CoVSe4 (Cmmm), at 5 GPa by LDA -> unit-cell edge length a 7.733 Å, b-axis length 7.896 Å, cell parameter along the c axis 3.414 Å, density ρ 6.783 g/cm^3, mean nearest-neighbor separation 2.298 Å, minimum first-shell distance around Se 2.281 Å
WMoSe4 (P-6m2), -0.8% (0001) biaxial strain by rev-vdW-DF2 -> min. optical phonon freq. at Γ (imag. as negative) 24.29 cm^-1
NaYF4 (R-3m) by rVV10 -> V/N 14.0 A^3/atom
BaFeInF7 (C2/c) by PBE+U -> unit-cell edge length a 9.845 Å, b-axis length 9.858 Å, cell parameter along the c axis 7.877 Å, ∠(a, c) of the conventional cell 128.2 deg
Ge (I4/mmm) by PET-OMat-S (machine-learned potential) -> C11 49.96 GPa, C12 68.23 GPa, C13 46.36 GPa, C33 85.04 GPa, C44 33.15 GPa
SnSi2CGe2 (P3m1), +1% (0001) biaxial strain by PET-MAD-S 1.6+D3(BJ) (machine-learned potential) -> V/N 19.5 A^3/atom
MgZn3O4 (P3m1), +1% (11-20) biaxial strain by MACE-MPA-0 (machine-learned potential) -> strain-induced change in total energy 1.377 meV per atom, mean in-plane stress (negative in compression) 1.799 GPa
BaSrRu2O6 (Imm2) by AM05 -> E_form -1.88 eV/atom
In5Ga2PAs6 (R3m), +0.75% (0001) biaxial strain by PBEsol -> strain-induced change in total energy 1.057 meV per atom, mean in-plane stress (negative in compression) 0.903 GPa
In4TeSeS2 (P3m1) by SevenNet-l3i5+D3(BJ) (machine-learned potential) -> bulk modulus B0 30 GPa
BaSrZr2O6 (P4/mmm), -0.8% biaxial strain in the (110) plane by rigid-ion Morse (force field) -> strain-induced change in total energy 2.026 meV per atom, mean in-plane stress (negative in compression) -2.821 GPa
In5ScN6 (P31m), in the In5AlN6 lattice by r2SCAN+D3(BJ)-ATM -> electron band mass 0.17 m₀
CsPbBr2Cl (P4/mmm), +1.6% biaxial strain in the (100) plane by r2SCAN -> V/N 41.3 A^3/atom
orthorhombic nickel germanide (Pnma), ε_[010] = +1%, uniaxial by PET-OMAD-S (machine-learned potential) -> V/N 13.1 A^3/atom [experiment: unstrained NiGe (Pnma): volume 13.40 Å³/atom (diffraction)]
Si7C (P-43m), biaxially strained by +1.6% in the (111) plane, cell otherwise fixed by PBEsol -> DOS near EF (about ±0.2 eV) 0.061 states/eV per atom, strain-induced change in total energy 7.401 meV per atom, mean in-plane stress (negative in compression) 4.163 GPa
B2 TiCo (Pm-3m), -2.25% uniaxial strain along [111] by PBE (remark: doubtful) -> unit-cell edge length a 2.965 Å, density ρ 6.811 g/cm^3, mean nearest-neighbor separation 2.515 Å, minimum first-shell distance around Ti 2.515 Å, d_max from Ti to its first coordination shell 2.585 Å, average lateral strain 0.801 % [experiment: unstrained TiCo (CsCl type, Pm-3m): a = 2.995 Å]
MgZn4O5 (R-3m) by r2SCAN+D3(BJ) (remark: doubtful) -> hole conductivity effective mass (directional harmonic mean) 1.111 m₀
triiron tetraselenide (C2/m) by PBEsol -> net magnetization 0.49 μB/atom [experiment: saturation moment per atom 0.1671 μB (powder, experimental value quoted from Tewari 2020)]
Mg2HgSeTe2 (I-4m2) by PBEsol (remark: without LO-TO splitting) -> highest phonon wavenumber at q = 0 (without LO–TO splitting) 273 cm^-1
Si3C2Ge (P3m1) by PBE+D3(BJ) -> DOS near EF (about ±0.2 eV) 0.256 states/eV per atom
soda niter (sodium nitrate), ε_[11-20] = +0.5%, uniaxial by r2SCAN -> V/N 12.1 A^3/atom [experiment: unstrained NaNO3 (R-3c): volume 12.48 Å³/atom (293 K, diffraction)]
diboron trisulfide (R-3c) by HSE06@PBE -> theoretical minimum direct band gap 2.182 eV
ScGa2In3N6 (C2/m), ε_[001] = +3%, uniaxial by LDA -> hole conductivity effective mass (directional harmonic mean) 0.621 m₀
BiSbS3 (Cm) by PBE+D3(BJ) -> density ρ 5.842 g/cm^3, mean nearest-neighbor separation 2.570 Å, unit-cell edge length a 14.26 Å, b-axis length 3.850 Å, cell parameter along the c axis 8.865 Å, ∠(a, c) of the conventional cell 94.15 deg